First-principles data

At the DFT (PBE) level, CGePb2 [Cm] shows a density of 8.459 g/cm³, a mean distance to the nearest neighbour of 2.437 Å, a lattice constant a of 12.65 Å, a lattice constant b of 3.816 Å, a lattice constant c of 12.34 Å and a β of the conventional cell of 99.20 °. At the MACE-MPA-0 (machine-learned potential) level, zinc-blende NTa [F-43m] shows an energy relative to the P-62m structure of 177.4 meV/atom. According to DFT (PBE), GeN3P [Amm2] has a mean electron mass of 0.44 m_e. At the DFT (PBE) level, FeCo6Pt [P4/mmm] (+0.75% biaxial strain in the (110) plane) shows a net moment of 1.61 μB/atom. According to MACE-MPA-0 (machine-learned potential), Al3O6Y [C2/m] has a bulk modulus of 138 GPa. At the optB88-vdW level, ReW3 [Pm-3n] (under biaxial strain of -3% in the (001) plane) shows a computed band gap of 0.00 eV. Experiment gives unstrained ReW3 (A15, Pm-3n) a band gap of 0 eV (a metal, no gap). At the DFT (LDA) level, Ag4CuNiSn2 [P-4m2] (remark: doubtful: it includes the strain energy of another functional's geometry) shows an energy of formation of -0.01 eV/atom. According to r2SCAN+rVV10, As2In3P [Imm2] has a longitudinal speed of sound in a polycrystal of 4.412 km/s, a transverse speed of sound in a polycrystal of 2.383 km/s and an elastic Debye temperature of 263.2 K. At the DFT (PBEsol) level, MgSnTe2 [P4/mmm] shows a bulk modulus of 50 GPa. At the r2SCAN+rVV10 level, Ge4SSe2Te [Pm] (ε = -3% along [010], all other strain components zero) shows a computed smallest direct gap of 0.815 eV. At the rSCAN level, HfO8TiV2 [Pm] (at 8 GPa) shows a largest spin moment on one atom of 1.044 μB. According to PET-OMat-S (machine-learned potential), Cd2HgTe3 [P3m1] has a lowest optical phonon at the zone centre (negative if imaginary) of 22.20 cm⁻¹. According to PBE+U, CrCu2GeO5 [P4/nmm] has a lattice constant a of 6.987 Å and a lattice constant c of 4.185 Å. At the MACE-MPA-0 (machine-learned potential) level, HfMoN2 [P-6m2] (remark: doubtful: it relaxed to a cell whose proportions differ from the given one's by over 8%) shows an energy of formation of -0.89 eV/atom. According to DFT (r2SCAN), Ti3Sb [Pm-3n] has a density of 6.242 g/cm³, a mean distance to the nearest neighbour of 2.680 Å, a lattice constant a of 5.207 Å and a mean distance from the Sb site to its 12 nearest neighbours of 2.911 Å. In the lab, it shows a = 5.213 Å (single crystal, 300 K, single-crystal X-ray diffraction). According to DFT (PBE), Co4LaSi12 [Im-3] has a largest spin moment on one atom of 0.000 μB.